HSE06 run on ordered CdSb₀.₇₅As₀.₂₅ in #4 finished: theoretical minimum direct band gap = 0.47 eV
r2SCANh run on MgGa(CN2)N in P3m1 finished: theoretical minimum direct band gap = 3.95 eV, theoretical band gap with SOC = 3.87 eV, theoretical density = 3.44 g/cm^3, ΔE vs. competing phases = 204 meV per atom
r2SCAN+U run on Rb₄Cu₆O₅ in #190 finished: theoretical minimum direct band gap = 1.73 eV, theoretical band gap with SOC = 1.70 eV
r2SCAN+rVV10 run on Li₄ZnP₂ in #9 finished: theoretical minimum direct band gap = 1.57 eV
HSE06 run on lanthanum disilicate in #12 finished: theoretical minimum direct band gap = 6.30 eV
HSE06 run on La2(SeO3)3 in P-1 finished: theoretical minimum direct band gap = 5.52 eV
r2SCAN run on vanadyl molybdate in #85 finished: theoretical minimum direct band gap = 1.36 eV [lab value: band gap = 1.6 eV (photoacoustic spectroscopy)]
HSE06 run on manganese(II) fluoride in #60 finished: theoretical minimum direct band gap = 5.02 eV, theoretical density = 3.94 g/cm^3, ΔE vs. competing phases = -232 meV per atom [lab value: density = 3.99 g/cm³ (orthorhombic high-pressure phase (II), X-ray density, X-ray diffraction); MnF2 (rutile, P42/mnm): band gap = 9.0 eV]